Nb-Ir-Al compound NbIrAl2 (P4/mmm, tetragonal)
functional: PET-OMAD-S (machine-learned potential)
remark: without LO-TO splitting
highest-frequency Γ mode without LO–TO splitting: 391 1/cm

calcium difluoride (CaF2) (P42/mnm, tetragonal)
functional: LDA
computed E_g^dir: 6.668 eV
expt.: CaF2 (Fm-3m): smallest direct gap = 12.1 eV (far-UV reflectance)

ordered Sn0.25Si0.25Ge0.5 (Pmn21, orthorhombic)
functional: PBEsol
ω_max(Γ) of the simulation cell: 379.3 1/cm
mixing energy relative to SnGe3 and SnSi3 in the Pmn21 structure: 6.152 meV atom⁻¹

Zn2SnSe4 (zinc tin selenide) (P-42m, tetragonal)
functional: r2SCAN
m_e*: 0.15 m_0

ordered Mg0.8Zn0.2O (R-3m, rhombohedral), at 6 GPa
functional: r2SCAN
length of lattice vector a: 2.947 Å
lattice parameter c: 36.07 Å
ρ: 4.453 g/cm^3
average nearest-neighbor distance ⟨d_NN⟩: 2.077 Å
minimum first-shell coordination distance d_min of O: 2.065 Å
maximum first-shell bond length around oxygen: 2.114 Å

Na4H3F (I4/mmm, tetragonal)
functional: r2SCAN+SOC
harmonic mean of the directional hole effective masses: 1.527 m_0

rhombohedral bismuth iron oxide, -2% biaxial strain in the (10-10) plane
functional: r2SCAN
computed band gap E_g: 1.85 eV

Ca6ZrSe8 (calcium zirconium selenide) (Fm-3m, cubic), -2.25% biaxial strain in the (001) plane
functional: HSE06
cell volume per atom: 26.4 Å^3/atom

indium(II) selenide (InSe) (R-3m, rhombohedral)
functional: rVV10
cell volume per atom: 31.0 Å^3/atom

MgZn3O4 (I4/mmm)
functional: HSE06
computed band gap E_g: 3.08 eV
expt.: Mg0.25Zn0.75O (alloy, wurtzite, P63mc): band gap = 3.8 eV (film, 300 K, optical absorption)

Na2LiInBr2Cl4 (P1)
functional: PBEsol
Hill shear modulus: 7.56 GPa
modulus of elasticity (Hill average): 19.27 GPa
ω_max(Γ) of the simulation cell: 273.0 1/cm
mixing energy relative to Na2LiInBr6 and Na2LiInCl6 in the R3 structure: 0.087 meV atom⁻¹
Voigt-Reuss-Hill Poisson ratio ν_VRH: 0.275
polycrystalline P-wave velocity: 2.872 km/s

K4GaI5 (I4)
functional: r2SCAN
cell volume per atom: 43.2 Å^3/atom

BeCu2I4 (beryllium copper iodide) (I-42m, tetragonal)
functional: TM
harmonic mean of the directional hole effective masses: 0.652 m_0

Nb2Zn (P4/nmm)
functional: r2SCAN+SOC
DOS within ~0.2 eV of E_F: 0.876 states/eV per atom

ordered K0.5Na1.5PtH2 (P-4m2, tetragonal)
functional: MGGAC
m_e*: 0.38 m_0

CdSc2Se4 (cadmium scandium selenide) (P-42m, tetragonal), on the lattice of CdGa2Se4
functional: HSE06
computed band gap E_g: 2.45 eV